Computed values

| crystal | symmetry | method | V/N [A^3/atom] | measured |
|---|---|---|---|---|
| Zr3Se4Te2 | C2/m | r2SCAN+D3(BJ) | 27.6 | - |
| Ta4Nb2MoWCo4 | Amm2 | r2SCAN+rVV10 | 14.8 | - |
| Mg4PdAg2Si | C2/m | PET-OMAD-S (machine-learned potential) | 17.0 | - |
| Mg6S5Se | R3 | DFT-PBEsol | 23.1 | - |
| LaZn5Ga2 | Immm | MACE-MPA-0 (machine-learned potential) | 18.4 | - |
| Ti4VGa5 | P4/mmm | DFT (r2SCAN) | 15.1 | - |
| SrAuZn | Pnma | SOGGA | 22.6 | - |
| BeSiAs2 | Pmn2_1 | DFT-PBEsol | 18.9 | - |
| double perovskite Sr2LuBiO6 | - | DFT (r2SCAN) | 14.5 | - |
| barium silicofluoride | R-3m | DFT-PBEsol | 13.0 | volume = 13.08 Å³/atom (diffraction) |
| CaAs | P-62m | DFT (r2SCAN) | 26.5 | volume = 26.39 Å³/atom (diffraction) |
| KNaLi4Ag2I8 | Cm | DFT-PBEsol | 36.1 | - |
| Sr3Cu2Ge3 | Cmcm | PET-OMat-S (machine-learned potential) | 25.1 | - |
| Ti3Ga | Pmmn | DFT-PBEsol | 15.8 | Ti3Ga (P63/mmc): volume = 16.54 Å³/atom (diffraction) |
| Zr2Mo2SiGe | P2_1/m | DFT (r2SCAN) | 17.2 | - |
| tantalum(IV) selenide | Cmcm | rev-vdW-DF2 | 22.2 | TaSe2 (P63/mmc): volume = 21.58 Å³/atom (diffraction) |